formula; symmetry; system; measured; method; remark; result
ordered GeS0.5Se0.5; -; ultrathin sheet, +2% in-plane uniaxial strain perpendicular to the shortest lattice vector; -; DFT (PBEsol); -; electron affinity 3.46 eV
cubic cuprous telluride; -; -; -; revPBE+D3; doubtful; N(E) within ~0.2 eV of E_F 0.057 states/eV per atom
BaGeK2O4; I-4, #82; -; -; WC; -; volume 19.7 Å³ per atom
Ag3Mg2Zn; R-3m, #166; -; -; DFT (PBE); -; formation enthalpy -0.15 eV per atom
Ga4Al4N7As; Cm; -; -; PET-OMat-S (machine-learned potential); -; "shear modulus (VRH average) 86.31 GPa; modulus of elasticity (Hill average) 216.8 GPa; Hill-averaged Poisson ratio 0.256; Vickers hardness (empirical model) 13.03 GPa; longitudinal wave velocity of the polycrystalline aggregate 7.490 km/s; isotropic aggregate V_S 4.290 km/s"
S2SeTeZn4; Pmm2, #25; -2% (010) biaxial strain; -; MACE-MPA-0 (machine-learned potential); -; volume 22.7 Å³ per atom
C6Si5Sn; Cm, #8; under biaxial strain of -3% in the (001) plane, other dimensions fixed; -; DFT (PBE); -; "orientationally averaged effective hole mass (harmonic average) 0.506 m_e; strain energy 36.02 meV per atom; average in-plane normal stress (+ tensile, − compressive) -18.09 GPa"
AlVO2Se2; Cmmm; -; -; DFT (PBEsol); -; "crystallographic density D_x 5.193 g/cm³; average nearest-neighbor distance 2.048 Å; unit cell dimension a 5.900 Å; cell parameter along the b axis 9.082 Å; lattice parameter c 3.197 Å; average V-site bond length (4 nearest neighbors) 1.983 Å"
ordered Sn0.5Ge0.5; C2/m, #12; +1.5% (001) biaxial strain; -; DFT (PBEsol); -; lowest zone-centre optic mode frequency (negative when imaginary) 42.57 1/cm
B2 AlPd; Pm-3m, #221; -0.5% (110) biaxial strain; -; MACE-MPA-0 (machine-learned potential); without LO-TO splitting; highest-frequency Γ mode without LO–TO splitting 222 1/cm
ordered W0.25Mo0.75S2; Imm2, #44; -1.5% (010) biaxial strain; -; PET-OMat-S+D3(BJ) (machine-learned potential); -; "strain energy 6.532 meV per atom; average in-plane normal stress (+ tensile, − compressive) -4.079 GPa"
SnSi5; P3m1; -; -; DFT (PBE); -; lowest zone-centre optic mode frequency (negative when imaginary) 66.99 1/cm
wurtzite indium(III) nitride; -; -; band gap 0.7 eV (300 K, direct); B3LYP; -; calculated minimum direct energy gap 1.005 eV
Fe2Mn; Fmmm, #69; -4.5% (001) biaxial strain; -; PET-OMat-S (machine-learned potential); -; volume 10.5 Å³ per atom
NbS4V; P-6m2, #187; -; -; vdW-DF-cx; doubtful; magnetic moment 0.15 Bohr magnetons per atom
TiWO5; Amm2; +1.5% biaxial strain in the (010) plane; -; DFT (LDA); -; "unit cell dimension a 3.798 Å; cell parameter along the b axis 3.749 Å; lattice parameter c 12.74 Å; crystallographic density D_x 5.706 g/cm³; average nearest-neighbor distance 1.885 Å; shortest O–neighbor distance in the first coordination shell 1.810 Å"
AsCoNiP; Pmm2, #25; -; -; SCAN; doubtful: it includes the strain energy of another functional's geometry; formation enthalpy -0.35 eV per atom
high-temperature clinoenstatite (MgSiO3); C2/c; -; MgSiO3 (Pbca): volume 10.39 Å³/atom (diffraction); DFT (PBE); -; volume 11.1 Å³ per atom
alpha-Si3N4; P31c; -; volume 10.49 Å³/atom (diffraction); non-SCC DFTB (tight binding); -; volume 10.4 Å³ per atom
C7Si; P-43m, #215; -; -; DFT (PBE); -; "lowest zone-centre optic mode frequency (negative when imaginary) 525.6 1/cm; direction-averaged optical dielectric constant 6.509"
Hf2TeSeS2; -; sheet; -; HSE06@PBE; -; electron affinity 4.53 eV
ordered Rb0.5K0.5Au; Fm-3m, #225; P = 1 GPa; -; optB88-vdW; -; lowest zone-centre optic mode frequency (negative when imaginary) 45.87 1/cm
CoMo7; Cmmm, #65; -; -; MACE-MPA-0 (machine-learned potential); -; bulk modulus B_0 274 GPa
CoNiPtSi6; I4mm, #107; -; -; MACE-MPA-0 (machine-learned potential); -; formation enthalpy -0.42 eV per atom
Al12Mo; Im-3, #204; uniaxially strained by -2% along [111]; "unstrained Al12Mo (Im-3): density 3.28 g/cm³ (pycnometric); unstrained Al12Mo (body-centred cubic, Im-3): a = 7.575 Å"; DFT (PBEsol); -; "unit cell dimension a 7.515 Å; crystallographic density D_x 3.287 g/cm³; average nearest-neighbor distance 2.707 Å; shortest Al–neighbor distance in the first coordination shell 2.693 Å; longest Al bond length in the first coordination shell 2.903 Å; average transverse strain 0.561 %"
BaGe2Mn; I4/mmm, #139; -; -; PET-OMat-S (machine-learned potential); -; lowest zone-centre optic mode frequency (negative when imaginary) 33.27 1/cm
P3Sb; Pm; -; -; DFT (PBEsol); doubtful; ⟨v_F⟩ 4.744 10⁵ m/s
AlNbO6Pb2; P4/mmm, #123; -; -; DFT (PBEsol); -; volume 12.1 Å³ per atom
MgO; Fm-3m; -; bulk modulus 160.3 GPa (isothermal); MACE-MPA-0 (machine-learned potential); -; bulk modulus B_0 148 GPa
V6AlSiC4; P-6m2; -; -; DFT (PBEsol); -; N(E) within ~0.4 eV of E_F 0.554 states/eV per atom
CuAu-ordered InGaSb2; P-4m2; -1.6% uniaxial strain along [100]; -; PET-OMat-S (machine-learned potential); -; lowest zone-centre optic mode frequency (negative when imaginary) 38.99 1/cm
chromium disulfide (CrS2); Pa-3, #205; -; -; DFT (PBEsol); -; "crystallographic density D_x 4.330 g/cm³; average nearest-neighbor distance 2.332 Å; unit cell dimension a 5.626 Å; average Cr-site bond length (6 nearest neighbors) 2.332 Å"